Calculated properties

1. USi2 (space group I41/amd): MS2 formation energy -0.07 eV per atom [experiment: formation enthalpy = -0.4481 eV/atom (tetragonal, 298 K)]
2. InI (indium(I) iodide) (space group Cmcm): vdW-DF3-opt2 formation energy -0.49 eV per atom [experiment: formation enthalpy = -116.3 kJ/mol, or -0.6027 eV/atom (298 K)]
3. Ag1 Gd1 Ge1 (space group P-62m): optB88-vdW formation energy -0.66 eV per atom
4. L21-Ni2TiAl: PBE+D3 formation energy -0.65 eV per atom
5. mercury indium sulfide thiospinel: HSE06, corrected for spin-orbit coupling formation energy -0.59 eV per atom
6. DyFeO3 (dysprosium orthoferrite) (space group Pnma): r2SCAN+D4 formation energy -2.89 eV per atom [experiment: formation enthalpy = -1379 kJ/mol (compiled experimental thermochemistry)]
7. WB4 (tungsten tetraboride) (space group P6_3/mmc): PBE+D3 formation energy -0.27 eV per atom
8. CuSO4 (copper sulfate) (space group Pnma): revTPSS formation energy -0.99 eV per atom [experiment: formation enthalpy = -1.333 eV/atom (chalcocyanite, 298.15 K)]
9. cubic silicon pyrophosphate (space group Pa-3): GGA-PBE formation energy -2.24 eV per atom
10. CaBi2 (space group Cmcm): MS2 formation energy -0.58 eV per atom
11. calcite-type gallium borate (space group R-3c): rVV10 formation energy -2.25 eV per atom
12. antifluorite beryllium carbide: r2SCAN meta-GGA formation energy -0.28 eV per atom [experiment: formation enthalpy = -28 kcal/mol, or -0.405 eV/atom (cubic)]